Calculated properties

## HfZr₂Se₆ (hafnium zirconium selenide), free-standing 2D crystal
PBEsol results
length of lattice vector a: 6.458 Å
average distance from each atom to its closest neighbor: 2.659 Å
vertical height h between the lowest and highest atoms: 3.155 Å

## ordered Ge₀.₂₅Si₀.₇₅ [R3m]
SevenNet-0 (machine-learned potential) results
atomic volume: 21.1 A^3/atom

## InAl3P4 [Pm], at 1.5 GPa
PBEsol results
length of lattice vector a: 6.420 Å
cell length b: 3.905 Å
lattice constant c: 6.765 Å
ρ_calc: 3.130 g/cm³
average distance from each atom to its closest neighbor: 2.369 Å
minimum distance from P to its nearest neighbors: 2.324 Å

## Cd₃PSb [Cmme]
PBE results
formation enthalpy: 0.10 eV/atom

## cadmium dichloride, free-standing 2D crystal
PBEsol+D3 results
CBM depth below vacuum: 3.71 eV

## Cd₃S₂Se [P3m1]
PET-OMAD-S (machine-learned potential) results
atomic volume: 25.8 A^3/atom

## La-123 (LaBCO), under biaxial strain of -3% in the (001) plane
PBEsol results
atomic volume: 13.0 A^3/atom

## SnGeSi [Pmm2]
r2SCAN results
electronic DOS in a window of about ±0.4 eV centered on the Fermi energy: 0.071 states/eV per atom

## LiI [P63mc]
PBE results
remark: without LO-TO splitting
highest phonon wavenumber at q = 0 (without LO–TO splitting): 306 cm⁻¹
expt.: LiI (Fm-3m): highest zone-centre phonon = 144 cm⁻¹ (film, far-infrared transmission)

## Ge5S2Se3 [C2/m], at 1.5 GPa
PBEsol results
atomic volume: 20.1 A^3/atom

## ordered GaTe₀.₅Se₀.₅ [R3m]
PBE+D3(BJ) results
atomic volume: 27.0 A^3/atom

## FeNiB₂ (iron nickel boride) [Amm2], applied [001]–[010] shear of +1.5%
SevenNet-0 (machine-learned potential) results
E_strain: 0.442 meV atom⁻¹
τ: 1.182 GPa

## Bi₈Te₉ (bismuth telluride) [R3̄m], under biaxial strain of +0.75% in the (0001) plane
PBE+D3(BJ) results
atomic volume: 33.9 A^3/atom
expt.: unstrained Bi8Te9 (R-3m): volume = 34.02 Å³/atom (diffraction)

## NaCl-type lanthanum monosulphide
PBE results
bulk modulus B_0: 81 GPa
expt.: bulk modulus = 89 GPa (powder, synchrotron X-ray diffraction in a diamond anvil cell)

## MnAg₂Sn intermetallic [Fm3̄m], lattice fixed to that of MnRh₂Sn
PBE results
net magnetic moment μ: 0.97 μB per atom

## CoNi3O4 [P2/m], +1.5% uniaxial strain along [100], other dimensions held
PBEsol results
net magnetic moment μ: 0.12 μB per atom

## CoPtCuNi intermetallic [P4mm]
PBE results
bare c-axis plasma frequency ω_p,c: 4.965 eV
ρ_0λ averaged over transport directions: 7.609 10⁻¹⁶ Ω m²
basal-plane resistivity scaling figure of merit (ρ_0λ): 6.682 10⁻¹⁶ Ω m²
(ρλ)_c: 10.53 10⁻¹⁶ Ω m²

## moly disulfide, free-standing 2D crystal, uniaxial strain ε_yy = -1.6%, y in-plane and ⊥ shortest lattice vector
PBEsol results
remark: without LO-TO splitting
highest phonon wavenumber at q = 0 (without LO–TO splitting): 475 cm⁻¹

## SiSn [Imm2], -2% uniaxial strain along [100]
PBEsol results
longest center-to-vertex distance in the Si coordination polyhedron: 2.600 Å
avg. transverse strain ε_T: 0.455 %

## La₂Pd₃IrPb₄ intermetallic [P4mm]
PET-MAD-S 1.6 (machine-learned potential) results
min. optical phonon freq. at Γ (imag. as negative): -45.69 cm⁻¹

## tetragonal barium metatitanate, under biaxial strain of +1% in the (100) plane
PBEsol results
remark: without LO-TO splitting
highest phonon wavenumber at q = 0 (without LO–TO splitting): 532 cm⁻¹
expt.: unstrained BaTiO3 (P4mm): highest zone-centre phonon = 515 cm⁻¹ (single crystal, Raman)

## TaTiNb₂Cu₄ intermetallic [P4mm], at 8 GPa
r2SCAN results
electronic DOS in a window of about ±0.2 eV centered on the Fermi energy: 0.684 states/eV per atom

## VNbS₄ (vanadium niobium sulfide), free-standing 2D crystal, +1% uniaxial strain along the shortest lattice vector
WC results
net magnetic moment μ: 0.25 μB per atom

## MnFePtNi5 [Immm]
PET-OMat-S (machine-learned potential) results
G_Hill: 92.26 GPa
Hill-averaged Young's modulus: 236.2 GPa
frequency of the highest optical mode at Γ in the computed cell: 272.5 cm⁻¹
E − E(Amm2 ordering): 0.064 meV atom⁻¹
ν_VRH: 0.280
polycrystalline longitudinal sound velocity: 5.368 km s⁻¹

## Pt₂Au intermetallic [P3̄m1]
PBEsol results
electronic DOS in a window of about ±0.2 eV centered on the Fermi energy: 1.171 states/eV per atom
mean magnitude of the group velocity on the Fermi surface: 4.177 10⁵ m/s

## Bi2Sb2SeTe5, sheet
PBE results
CBM effective mass: 0.10 m₀

## cubic tantalum(IV) carbide
PET-OMat-S (machine-learned potential) results
G_Hill: 178.6 GPa
Hill-averaged Young's modulus: 452.4 GPa
C11: 667.0 GPa
C12: 151.3 GPa
C44: 139.2 GPa
ν_VRH: 0.267
expt.: shear modulus = 216 GPa (room-temperature experiment of Brown et al. 1966), Young's modulus = 560 GPa, C11 = 550 GPa (B1, single crystal, neutron data), C12 = 150 GPa (B1, single crystal, neutron data), C44 = 153 GPa (B1, single crystal, ultrasonics), Poisson's ratio = 0.24 (face centered cubic)

## ZrPI [P3m1]
PBE+D3(BJ) results
calculated direct gap E_g,dir: 1.665 eV

## In₃PSb₂ [I4/mmm], at 3 GPa
PBE results
electronic DOS in a window of about ±0.2 eV centered on the Fermi energy: 0.570 states/eV per atom

## ordered In₀.₂₅Ga₀.₂₅Al₀.₅Sb [Pmm2], at 2 GPa
PBE results
atomic volume: 30.6 A^3/atom

## body-centered cubic titanium
revPBE results
remark: doubtful: the cell is unstable against strain in DFT
C11: 91.14 GPa
C12: 111.6 GPa
C44: 43.18 GPa

## VWN₂ (vanadium tungsten nitride) [P3̄m1]
LDA results
remark: doubtful: it includes the strain energy of another functional's geometry
formation enthalpy: -1.13 eV/atom